With PBEsol, we obtain for Sc6ZnBi2 (10-10) (No. 189) (6.7-Å-thick slab) a work function of 3.5 eV. With PBEsol, we obtain for Y2Cu3Al2 (No. 12) a volume of 18 Å³/atom. Calculations on silicon substituting for germanium in MgAg2GeS4 (No. 31) (1/4 substitution) with PBEsol yield a substitution energy of -1.0 eV. Calculations on Cd3CoO4 (No. 221) with PBEsol (remark: not the ground state) yield a density of 7.803 g/cm³, a mean distance to the nearest neighbour of 2.305 Å, a lattice constant a of 4.609 Å, a mean distance from Cd to its 6 nearest neighbours of 2.305 Å and a mean distance from Co to its 6 nearest neighbours of 2.305 Å. With r²SCAN, we obtain for a neutral titanium self-interstitial in Ba2ZrTiO6 (No. 225) (30-atom supercell) (remark: doubtful: the moment doesn't fit the electron count, so bands are partly filled on this k-mesh) a calculated widest gap near the Fermi level of 2.671 eV and a calculated gap between filled and empty levels of 0.000 eV. In the lab, undoped Ba2ZrTiO6 (alloy, Pm-3m) shows a band gap of 3.3 eV (diffuse reflectance). Calculations on lanthanum substituting for strontium (5-fold site) in Sr5InGa5 (No. 187) (1/15 substitution) with optB88-vdW yield a density of states within about 0.4 eV of the Fermi level of 0.529 states/eV per atom. With r2SCAN+SOC, we obtain for Si substituting for Ga in Ta10Ga6C (P-31m) (1 in 12) (remark: doubtful: it includes the strain energy of another functional's geometry) a substitution energy of -0.9 eV. With r2SCAN+SOC, we obtain for ScHfTi2Sb2 (100) (No. 107) (7.9-Å-thick slab) a density of states within about 0.2 eV of the Fermi level of 1.230 states/eV per atom. With r²SCAN, we obtain for ordered Ba0.2Sr0.8O (No. 12) a calculated widest gap near the Fermi level of 3.414 eV and a calculated gap between filled and empty levels of 3.414 eV. Calculations on ScZrPtPd (110) (No. 216) (4.6-Å-thick slab) with r²SCAN yield a calculated band gap of 0.0 eV. With HSE06, we obtain for aluminum substituting for germanium (next to 2 Ge and 2 Si) in Sn2Ge3Si7 (No. 8) (1/9 substitution) a calculated widest gap near the Fermi level of 0.678 eV and a calculated gap between filled and empty levels of 0.000 eV. With HSE06, we obtain for SiGeO4 (I-4) a density of 2.877 g/cm³ and a mean distance from Si to its 4 nearest neighbours of 1.617 Å. Calculations on NiTeS2 (11-20) (No. 166) (3.4-Å-thick slab) with r²SCAN yield a work function of 5.5 eV. Calculations on the (010) surface of MoPt2SiGe2 (Pmc21) (9.3 Å film) with HSE06 yield a density of states within about 0.2 eV of the Fermi level of 0.344 states/eV per atom. With r²SCAN, we obtain for YZn2Ga2 (100) (No. 139) (10.1-Å-thick slab) (remark: doubtful) a density of states within about 0.2 eV of the Fermi level of 0.493 states/eV per atom. With r²SCAN, we obtain for BaSrIr2Rh4In8 (No. 10) a mean distance from Ba to its 6 nearest neighbours of 3.467 Å and a mean distance from Sr to its 6 nearest neighbours of 3.432 Å. With LDA, we obtain for Ba2Sr2P2O (100) (No. 139) (4.8-Å-thick slab) a surface energy of 0.6 J/m2. With HSE06, we obtain for a neutral S vacancy (site 1 of 3) in RbTlS5 (Cm) (28-atom cell, from the pure elements) a formation energy of 0.2 eV. Calculations on zinc substituting for gallium (site 4 of 6) in Ga6N3P2As (No. 6) (1/12 substitution) with HSE06 yield a substitution energy of 0.7 eV. Calculations on a (10-10) film of MgLaPd2Ge2 (about 8 Å thick (on the ordered crystal's own axes)) with TM yield a density of states within about 0.2 eV of the Fermi level of 0.573 states/eV per atom. Calculations on La2YNi2B2N3 (I4/mmm) with PBEsol+DMFT yield a largest lasting moment of a d shell in the paramagnet of 0.018 μB, a largest instantaneous moment of a d shell of 0.759 μB and a mass enhancement of the quasiparticles of 1.013. With optB88-vdW, we obtain for Ta3Nb2C2N3 (No. 156) a density of states within about 0.4 eV of the Fermi level of 0.453 states/eV per atom. With r2SCAN+D3(BJ)-ATM, we obtain for a neutral V-on-Zr antisite (site 1 of 2) in Zr2Ti2VN5 (I4mm) (50-atom cell) a density of states within about 0.4 eV of the Fermi level of 0.444 states/eV per atom, a spin polarisation near the Fermi level of 15.86 %, a net spin moment of the cell of 10.69 μB and a largest spin moment on one atom of 1.682 μB. With MACE-MPA-0+D3(BJ) (machine-learned potential), we obtain for CaMgP2Te3Se3 (P1) a volume of 28 Å³/atom. With SG4, we obtain for Ba2IrO3 (010) (No. 71) (8.0-Å-thick slab) a density of states within about 0.2 eV of the Fermi level of 0.454 states/eV per atom. Calculations on the (100) surface of CoTe2 (C2/m) (9.6 Å film) with LDA yield a work function of 4.9 eV. Calculations on Cs2HgF4 (001) (No. 139) (14.2-Å-thick slab) with WC yield an ionization energy of 4.8 eV. Calculations on Na3MoCl6 (P-31c) with HSE06 yield a calculated widest gap near the Fermi level of 3.740 eV, a calculated gap between filled and empty levels of 3.740 eV and a largest spin moment on one atom of 2.315 μB. With PET-OMat-S (machine-learned potential), we obtain for MgSc4Ag5 (101) (No. 123) (9.8-Å-thick slab) a surface energy of 1.2 J/m2. Calculations on ZrSnPtS6 (No. 8) with HSE06 (remark: doubtful: it includes the strain energy of another functional's geometry) yield a formation energy of -0.8 eV/atom. With HSEsol, we obtain for a neutral Ta-on-Al antisite (site 2 of 2) in Al2TaNbO8 (C2) (24-atom cell) a calculated widest gap near the Fermi level of 2.867 eV, a calculated gap between filled and empty levels of 0.751 eV, a net spin moment of the cell of 2 μB and a largest spin moment on one atom of 0.757 μB. Calculations on Ga4NP3 (11-20) (No. 156) (5.5-Å-thick slab) with HSE06 yield a calculated smallest direct gap of 2.018 eV.